1. Cu₂GeHgTe₄ (Fmm2, no. 42): SevenNet-0 (machine-learned potential) volume 29.6 Å³/atom
2. Cd₆MgMnS₄Se₄ (P2/m, no. 10): vdW-DF2 volume 23.5 Å³/atom
3. CaMgO₈W₂ (I-4, no. 82): hybrid DFT (HSE06) volume 12.1 Å³/atom
4. Te₃V₂ (C2/m, no. 12): r²SCAN+D3(BJ) volume 23.8 Å³/atom
5. Hf2TiSnTe5S3 (Pm): r²SCAN+D3(BJ) volume 27.6 Å³/atom
6. Ru2PtNiAl4 (Pmm2): PET-OMat-S (machine-learned potential) volume 13.4 Å³/atom
7. BrFSn (P2₁/m, no. 11): r²SCAN+rVV10 volume 25.3 Å³/atom
8. Co₃IrMo₁₂ (Fm-3, no. 202): DFT (r2SCAN) volume 14.7 Å³/atom
9. CoCu₁₀Ru (Cm, no. 8): DFT (PBEsol) volume 11.5 Å³/atom
10. Cu₃Ni (P4/mmm, no. 123): PET-OMat-S (machine-learned potential) volume 11.5 Å³/atom
11. Ti9Al3CN2 (P-3m1): PET-OMat-S (machine-learned potential) volume 14.2 Å³/atom
12. Ge₃NbSiTi (C2, no. 5): DFT (PBEsol) volume 15.3 Å³/atom
13. NbCl4 (C2/m): rev-vdW-DF2 volume 24.1 Å³/atom; vs experimental value: volume 24.57 Å³/atom (diffraction)
14. SeTa₂Te₂ (C2/m, no. 12): r²SCAN+D3(BJ) volume 24.7 Å³/atom
15. NbVAs2Te2 (C2/c): DFT (PBEsol) volume 19.7 Å³/atom
16. SrPo (Fm-3m): PET-MAD-S 1.6 (machine-learned potential) volume 39.6 Å³/atom; vs experimental value: volume 39.23 Å³/atom (diffraction)
17. Y2FeC2 (C2/m): MACE-MPA-0 (machine-learned potential) volume 15.6 Å³/atom
18. CoGe₄HfPd₅ (Amm2, no. 38): hybrid DFT (HSE06) volume 15.3 Å³/atom
19. CoPt₂Sc (P4/mmm, no. 123): MACE-MPA-0 (machine-learned potential) volume 15.2 Å³/atom
20. Rb2CdZn2S4 (C2/m): DFT (r2SCAN) volume 24.4 Å³/atom
21. AlPtW₆ (Pm-3, no. 200): DFT (r2SCAN) volume 15.6 Å³/atom
22. Cu₂Ga₄P₂S₃Se (C2, no. 5): DFT (r2SCAN) volume 19.7 Å³/atom
23. Hg₄S₃Se (Pm, no. 6): HISS volume 26.2 Å³/atom
24. bismuth antimonate (I4₁/a, no. 88): HSEsol+SOC volume 13.2 Å³/atom; vs experimental value: BiSbO4 (C2/c): volume 12.86 Å³/atom (293 K, diffraction)